{"formula": "Sc5OsZn4(11-20) surface", "sg": "R-3m, no. 166", "xc": "r²SCAN", "specific surface energy [J/m2]": 1.5}
{"formula": "SrNi4O8", "sg": "R-3m", "xc": "Slack's formula on r2SCAN+U's elastic constants", "Slack-model lattice thermal conductivity κL at 300 K [W m⁻¹ K⁻¹]": 5.5}
{"formula": "Cu6TaNbS8", "sg": "P-4m2, no. 115", "xc": "HSE06", "E_f [eV per atom]": -0.8}
{"formula": "Hf2ZrO", "sg": "Cmmm, no. 65", "xc": "r²SCAN", "ρph(300 K) along the best-conducting direction (r2SCAN) [μΩ·cm]": 16.60, "resistivity anisotropy ρ_max/ρ_min (r2SCAN)": 2.31, "electrical resistivity due to phonon scattering at 77 K, calculated with Ziman's formula and the r2SCAN functional [μΩ·cm]": 3.46, "temperature coefficient of the phonon-limited resistivity at 300 K in r2SCAN [% per K]": 0.373, "r2SCAN Drude scattering time τ at 300 K [fs]": 13.4, "unscreened plasma frequency ωp from the r²SCAN functional [eV]": 3.87}
{"formula": "Sc3GeN2", "sg": "C2/m", "xc": "r²SCAN", "mean atomic volume [Å^3/atom]": 15}
{"formula": "Fe2Co2Al", "sg": "R-3m, no. 166", "xc": "r2SCAN+DMFT at 600 K with a fixed double counting", "visible light transmittance of a 10 nm metal film (DMFT) [%]": 22, "paramagnetic gap from the DMFT optics calculation [eV]": 0.0, "DMFT optical spectral weight below 0.5 eV relative to band theory [%]": 56, "optical absorption coefficient α at λ = 5000 nm (DMFT) [per μm]": 27.5, "reflectance at a wavelength of 5000 nm from dynamical mean-field theory [%]": 83, "solar absorptance αs of a planar surface (DMFT) [%]": 36}
{"formula": "LiCo2S4", "sg": "Fd-3m, no. 227", "xc": "r2SCAN, from the Fermi surface", "average plasma frequency [eV]": 2.02}
{"formula": "RbAgCl4", "sg": "C2/c", "xc": "r2SCAN+rVV10", "mass density [g/cc]": 3.34, "energy relative to competing phases [meV per atom]": 45, "atomization energy per atom [eV per atom]": 2.65}
{"formula": "Mn4Co5Ga", "sg": "R-3m, no. 166", "xc": "r²SCAN", "remark": "the magnetic order is undecided", "maximum on-site magnetic moment [μ_B]": 3.16, "μ_0M_s [T]": 0.00, "magnitude of the spin polarization at the Fermi level [%]": 0.00, "energy advantage of parallel spin alignment over the best alternative arrangement [meV per magnetic atom]": -2}
{"formula": "SrSiTeO6", "sg": "P312", "xc": "Boltzmann equation in r2SCAN", "r2SCAN BTE coherent share of κ_lat at 300 K [%]": 1.59, "κL,max/κL,min at 300 K (r2SCAN, BTE)": 2.04, "r2SCAN BTE phonon thermal conductivity κph in the direction of poorest heat conduction at 300 K [W m⁻¹ K⁻¹]": 6.29, "r2SCAN BTE mode-averaged phonon linewidth normalized by frequency at 300 K [%]": 0.94, "average κL (r2SCAN, 300 K) [W m⁻¹ K⁻¹]": 10.7}
{"formula": "Sr4Al6O13", "sg": "I-43m, no. 217", "xc": "r2SCAN+rVV10", "mass density [g/cc]": 3.24, "energy relative to competing phases [meV per atom]": 54, "atomization energy per atom [eV per atom]": 6.21}
{"formula": "BaTe3O7", "sg": "P2_1/c, no. 14", "xc": "AMSET without the carriers' screening of phonons (r2SCAN's bands fitted to HSE06's, with spin-orbit coupling)", "n-type carrier mobility at 900 K computed with AMSET [cm²/(V s)]": 0.0, "n-type PF_max at 900 K calculated with AMSET [μW/(cm K²)]": 1.0, "Seebeck coefficient calculated with AMSET at 900 K and an electron concentration of 10¹⁹ cm⁻³ [μV K⁻¹]": -536, "ZT at optimal n-type doping (T = 900 K, assumed κL)": 0.09, "electron drift mobility along the second-best axis at T = 900 K from AMSET [cm²/(V s)]": 0.0, "polar optical phonon scattering rate of electrons in the pure crystal at 900 K [per ps]": 1298.6}
{"formula": "Zr2FeCo3", "sg": "R-3m, no. 166", "xc": "r²SCAN", "mean atomic volume [Å^3/atom]": 14}
{"formula": "CdAl4Sb4S", "sg": "I-4, no. 82", "xc": "r2SCAN+rVV10", "net spin moment [μB per atom]": 0.0}
{"formula": "TlHClF(101) surface", "sg": "Ima2, no. 46", "xc": "r2SCAN+rVV10", "specific surface energy [J/m2]": 0.3}
{"formula": "2H-tungsten diselenide", "case": "temperature: 300", "xc": "r2SCAN+rVV10", "lattice thermal conductivity along the most conductive direction at 300 K (BTE, r2SCAN) [W m⁻¹ K⁻¹]": 57.61, "κL (avg., isotopically pure, 300 K, r2SCAN-BTE) [W m⁻¹ K⁻¹]": 42.33, "four-phonon contribution to the total scattering rate of heat-carrying phonons at 300 K (BTE, r2SCAN) [%]": 2.2, "κ-weighted median phonon MFP (r2SCAN, BTE, 300 K) [nm]": 150.8, "r2SCAN phonon thermal conductivity in the a direction at 300 K from Boltzmann transport theory [W m⁻¹ K⁻¹]": 57.61, "BTE-calculated b-direction phonon thermal conductivity κph at 300 K in r2SCAN [W m⁻¹ K⁻¹]": 57.61, "experiment": "thermal conductivity 40 W/(m K) (in the basal plane, 295 K, time-domain thermoreflectance)"}